Computed values

According to PET-MAD-S 1.6 (machine-learned potential), CdSe (Fm-3m) has a bulk modulus of 63 GPa. Measurements on it find a bulk modulus of 74 GPa (6-coordinate, high-pressure phase).
According to SCAN, NiAs-type manganese telluride (-3% biaxial strain parallel to (0001)) has a largest spin moment on one atom of 4.176 μB. Experimentally, unstrained MnTe (NiAs type, P63/mmc) has an ordered moment of 5 μB (for Mn).
At the r2SCAN meta-GGA level, silica (SiO₂) (I4/mmm) (+1.5% biaxial strain parallel to (001), zero out-of-plane strain) shows a calculated band gap of 5.99 eV. In the lab, unstrained SiO2 (phase not stated) shows a band gap of 9.0 eV (indirect).
According to DFT (PBEsol), In3GaAl2N6 (Cm) (-1% uniaxial strain along [100]) has an energy relative to the unstrained cell of 0.897 meV/atom and a uniaxial stress, positive in tension of -2.021 GPa.
At the HSE06 hybrid DFT level, a nanosheet of tungsten disulfide (WS₂) (under an in-plane biaxial strain of +0.5%) shows an electron affinity of 3.90 eV.
According to DFT (PBEsol), Co₂Fe₃Ni₇ (Amm2) has an energy of formation of -0.06 eV per atom.
According to r2SCAN meta-GGA, 2H AlCu₃ martensite has a volume of 12.1 Å³ per atom.
At the r2SCAN meta-GGA level, ZnCdGaAl3O8 (R3m) (remark: without LO-TO splitting) shows a top optical phonon of 820 cm⁻¹.
At the DFT (PBEsol) level, PbS₂Zn (Cm) (+1.5% biaxial strain parallel to (010), zero out-of-plane strain) shows a mean distance to the nearest neighbour of 2.409 Å, a shortest distance from Zn to its first shell of neighbours of 2.243 Å and a longest distance from Zn to its first shell of neighbours of 2.267 Å.
At the DFT (PBEsol) level, rutile HfO2 (P42/mnm) shows a mean electron mass of 0.73 electron masses.
At the DFT (PBEsol) level, beta-silicon nitride shows an energy of formation of -1.39 eV per atom. Experimentally, Si3N4 (P63/m) has a formation enthalpy of -828 kJ/mol (powder, 298.15 K, fluorine combustion calorimetry).
At the MACE-MPA-0+D3(BJ) (machine-learned potential) level, AgCuIn₂Se₄ (I4̄) shows an energy of formation of -0.40 eV per atom.